Simulation summary

Al substituting for Ge in SnGeCSi5 (P1) (1 in 4) was studied in GGA-PBEsol, where its substitution energy equals 0.19 eV. Within r²SCAN, hafnium titanate (HfTiO4) (I41/amd) is found to have a theoretical band gap of 4.05 eV. Experiment gives HfTiO4 (orthorhombic, Pbcn) an optical gap of 3.42 eV (nanostructure, nanocrystalline sputtered film, allowed indirect transition, optical transmission). O_N in Al2NP (P3m1) (1-in-9 replacement) was studied in LDA (remark: doubtful), where its net spin moment of the cell equals 0.481 μB and its largest spin moment on one atom equals 0.046 μB. HfSSe (P2/m) was studied in PBE+D3(BJ), where its theoretical band gap equals 0.39 eV. Within LDA, IrSbS (Pmn21) is found to have a hole mass (harmonic mean over directions) of 0.471 m_e, a shear modulus (Hill average) of 83.89 GPa, a Young's modulus (Hill average) of 213.9 GPa, a Poisson's ratio (Hill average) of 0.275 and a longitudinal speed of sound in a polycrystal of 5.149 km/s. cadmium mercury zinc sulfide (CdHgZnS3) (P3m1) was studied in GGA-PBE (remark: doubtful: it includes the strain energy of another functional's geometry), where its formation energy equals -0.49 eV/atom. Neutral S_i in zinc sulfide (ZnS) (Cm) (supercell of 30 atoms, under zinc-rich conditions) was studied in PET-MAD-S 1.6+D3(BJ) (machine-learned potential), where its formation energy equals 4.41 eV. A 2D form of GeSb2Se4 (R3m) (layer number N = 1) was studied in HSEsol, where its theoretical band gap equals 0.26 eV. Within GGA-PBE, iridium diselenide (IrSe2) (C2/m) is found to have a volume of 19.9 Å³/atom. Experiment gives IrSe2 (Pnma) a volume of 19.35 Å³/atom (diffraction). The (010) surface of CuSe2 (Pnnm) (9.2 Å film) was studied in GGA-PBEsol, where its density of states within about 0.2 eV of the Fermi level equals 0.478 states/eV per atom. Within GGA-PBE, B_C (site 2 of 3) in tantalum tungsten carbide (Ta4WC5) (R-3m) (1-in-20 replacement) is found to have a lattice constant a of 3.157 Å, a lattice constant c of 38.64 Å, a mean distance from the doped site to its 6 nearest neighbours of 2.250 Å and a change in volume per atom of 0.391 %. Within GGA-PBEsol, a (010) slab of FeB-type titanium monosilicide (slab thickness = 9.1 Å) is found to have a density of states at the Fermi level of 0.445 states/eV per atom.